Computed values

r2SCAN+D3(BJ) gives C4H4O2 (P-1) (at 1 GPa) a cell volume per atom of 9 Å^3/atom. When C4H4O2 (P-1) at ambient pressure is measured, the volume is 10.66 Å³/atom (190 K, diffraction).
DFT (r2SCAN) gives lanthanum ferrite (Imma) a cell volume per atom of 12 Å^3/atom. As measured, LaFeO3 (Pnma) has a volume of 12.14 Å³/atom (275 K, diffraction).
r2SCAN+D3(BJ) gives HfPtVS6 (P312) a spin polarisation near the Fermi level of 99.78 % and a largest local magnetic moment (spin contribution) of 1.246 μ_B.
hybrid DFT (HSE06) predicts that MnNi5Ga6 (Immm) (remark: not the ground state; doubtful: it relaxed to a cell whose proportions differ from the given one's by over 8%) has a cell volume per atom of 13 Å^3/atom.
PBEsol+SOC gives CaPuO4 (R-3m) a magnetic moment per atom of 0.3 μ_B/atom.
rev-vdW-DF2 gives Tl2SnF2Cl4 (C2/m) (+1% (001) biaxial strain) a hole effective mass (harmonic mean over directions) of 0.790 mₑ, an energy difference ΔE with respect to the unstrained lattice of 0.043 meV per atom and a direction-averaged in-plane stress σ_ip (positive for tension) of 0.159 GPa.
MACE-MPA-0 (machine-learned potential) gives Hf6Zn7 (R-3m) a bulk elastic modulus of 106 GPa.
DFT-PBEsol predicts that Mg2CdZnO4 (Pm) (uniaxially strained by +0.8% along [100]) has a lowest ω_opt(Γ) (< 0 if imaginary) of 72.23 cm^-1, a direction-averaged optical dielectric constant of 4.072 and an isotropically averaged refractive index n(λ → ∞) of 2.018.
revTPSS predicts that Hf2Zn3Al3 (Pmmm) has a density of electronic states g(E) within roughly 0.2 eV on either side of the Fermi level of 0.273 states/eV per atom.
DFT-PBEsol predicts that Tl2AgRhCl6 (Fm-3m) has a formation energy per atom of -0.8 eV/atom.
HISS gives Mn3Si (Fm-3m) (remark: doubtful) a cell volume per atom of 16 Å^3/atom. As measured, it has a volume of 11.67 Å³/atom (diffraction).
HSE06+D3 gives La4HF3Cl8 (Imm2) (at 1.5 GPa) a cell volume per atom of 23 Å^3/atom.
EAM (force field) predicts that ZrCuAl (Imma) (uniaxially strained by +1.5% along [010]) has an energy difference ΔE with respect to the unstrained lattice of 0.910 meV per atom and a uniaxial normal stress (compression negative) of 1.175 GPa.
SevenNet-0+D3(BJ) (machine-learned potential) predicts that ScAl6GaN8 (P3m1) has an elastic stiffness constant C44 of 75.95 GPa, a VRH Poisson's ratio of 0.306, an isotropic aggregate V_P of 9.262 km/s, a speed of sound (shear waves, polycrystal) of 4.895 km/s and a Debye temperature from elastic constants of 732.8 K.
WC gives TiCo (Pm-3m) (uniaxially strained by -3.6% along [111]) (remark: doubtful) a magnetic moment per atom of 0.3 μ_B/atom.
hybrid DFT (HSE06) gives MnCoPd2Ni2 (P2/m) (+0.75% uniaxial strain along [010]) (remark: doubtful) an energy difference ΔE with respect to the unstrained lattice of 0.376 meV per atom and a uniaxial normal stress (compression negative) of 1.137 GPa.